Computed values

ZnO (space group P63mc) by PBE → cell volume per atom 12.3 Å³ per atom
trigonal BiSbTe$_2$ (space group P3m1) by PBE+D3(BJ) → a-axis length 4.293 Å, c 24.75 Å, mass per unit volume 7.388 g/cm^3, nearest-neighbor distance averaged over all atoms 3.050 Å
rhombohedral PbMg$_3$Se$_2$Te$_2$ (space group R3m) by r2SCAN (remark: doubtful: it includes the strain energy of another functional's geometry) → E$_f$ -1.02 eV per atom
Co5AuSn2 (space group Amm2) by PET-OMat-S (machine-learned potential) → lowest zone-center optical phonon frequency (negative if imaginary) 50.96 cm-1
SnTi2O6 (space group C2) by PBEsol → cell volume per atom 18.5 Å³ per atom
hexagonal WTiSi$_2$ (space group P$\bar{6}$m2) by PBEsol → density of states N(E) averaged over approximately E$_F$ ± 0.2 eV 0.434 states/eV per atom, mean carrier speed at the Fermi energy 4.641 10⁵ m/s
hexagonal FeSe (space group P6$_3$/mmc) by PBE → magnetic moment per atom 1.15 Bohr magnetons per atom
trigonal AgInS$_2$ (space group P3m1) by LDA → cell volume per atom 23.6 Å³ per atom [lab value: AgInS2 (R-3m): volume = 19.76 Å³/atom (diffraction)]
orthorhombic Sn$_3$GeSi$_2$ (space group Imm2) by r2SCAN (remark: doubtful) → density of states N(E) averaged over approximately E$_F$ ± 0.2 eV 0.032 states/eV per atom
monoclinic GaAl$_3$N$_4$ (space group Pm), biaxially strained by +2% in the (010) plane by MACE-MPA-0+D3(BJ) (machine-learned potential) → total energy per atom referenced to zero strain 9.657 meV/atom, direction-averaged in-plane stress σ$_{ip}$ (positive for tension) 7.268 GPa
monoclinic Cd$_4$AgGaO$_6$ (space group P2/m) by MACE-MPA-0 (machine-learned potential) (remark: without LO-TO splitting) → maximum zone-center phonon frequency (no LO-TO splitting) 455 cm-1
monoclinic Ba$_2$Bi$_2$O$_5$ (space group P2$_1$/c), biaxially strained by -2.4% in the (001) plane by PBE (remark: doubtful) → hole effective mass (harmonic mean over directions) 1.048 mₑ
orthorhombic HCrO$_2$ (space group Pnma) by HSE06 → largest local spin magnetic moment μ$_{spin}$ 2.480 μB
inverse perovskite LiSrH$_3$ by PBE → B$_0$ 42 GPa
tetragonal CdHgTe$_2$ (space group P$\bar{4}$m2) by PBE → VRH shear modulus G 13.30 GPa, E$_{Hill}$ 35.42 GPa, elastic constant C$_{11}$ 56.67 GPa, elastic constant C$_{12}$ 19.00 GPa, elastic constant C$_{13}$ 29.76 GPa, elastic constant C$_{33}$ 45.44 GPa
orthorhombic IrWO$_5$ (space group Amm2), under uniaxial strain of +2% in the [010] direction by r²SCAN+D3(BJ)-ATM → density of states N(E) averaged over approximately E$_F$ ± 0.2 eV 0.230 states/eV per atom
bcc Sc by PBE → B$_0$ 53 GPa [lab value: Sc (hexagonal, P63/mmc): bulk modulus = 56.6 GPa]
BiScSTe$_2$, isolated sheet, under an in-plane biaxial strain of +2% by PBE (remark: doubtful) → ionization potential (IP) 6.02 eV
monoclinic NaSb (space group P2$_1$/c), biaxially strained by -0.8% in the (100) plane by r2SCAN → electron effective mass m* 0.29 mₑ
ZrTiO4 (space group P2/c), +1% biaxial strain in the (010) plane by PBEsol → electron effective mass m* 0.69 mₑ
tetragonal LaLuAl$_2$O$_6$ (space group P4/mmm), 5 GPa by HSE06@PBE → theoretical band gap E$_g$ 4.97 eV
orthorhombic Co$_2$PdNi (space group Cmmm) by EAM (force field) (remark: without LO-TO splitting) → maximum zone-center phonon frequency (no LO-TO splitting) 292 cm-1
beta-Y2Si2O7 (space group C2/m), +1.6% uniaxial strain along [001] by PBE → theoretical band gap E$_g$ 4.90 eV
monoclinic K$_2$SbNbO$_6$ (space group Pm), +3% shear deformation between [100] and [010] by r2SCAN (remark: doubtful) → hole effective mass (harmonic mean over directions) 1.269 mₑ
tetragonal TaNbS$_8$ (space group P422) by LDA → density of states N(E) averaged over approximately E$_F$ ± 0.2 eV 0.215 states/eV per atom
Te (space group P3121) by r2SCAN (remark: without LO-TO splitting) → maximum zone-center phonon frequency (no LO-TO splitting) 141 cm-1 [lab value: highest zone-centre phonon = 141.2 cm⁻¹ (powder, Raman)]
C15b Laves phase MgCu$_4$Sn, uniaxial strain ∥ [110]: +2%, transverse dimensions constant by LDA → density of states N(E) averaged over approximately E$_F$ ± 0.2 eV 0.150 states/eV per atom
tetragonal Y$_2$Ti$_2$O$_5$Se$_2$ (space group I4/mmm), 4 GPa by rSCAN → theoretical band gap E$_g$ 0.45 eV
monoclinic InAlAsSb (space group Pm) by PBE → cell volume per atom 29.7 Å³ per atom
monoclinic TaW$_6$ (space group C2/m), -3.6% biaxial strain parallel to (001), zero out-of-plane strain by CHGNet 0.3.0 (machine-learned potential) → total energy per atom referenced to zero strain 88.87 meV/atom, direction-averaged in-plane stress σ$_{ip}$ (positive for tension) -27.19 GPa
TiSiTe, isolated sheet, lattice fixed to that of ZrSiTe by HSE06 (remark: doubtful: this k-mesh is coarse for a metal) → work function φ 4.96 eV
trigonal CsInMoWO$_8$ (space group P3m1) by CHGNet 0.3.0 (machine-learned potential) → lowest zone-center optical phonon frequency (negative if imaginary) -42.77 cm-1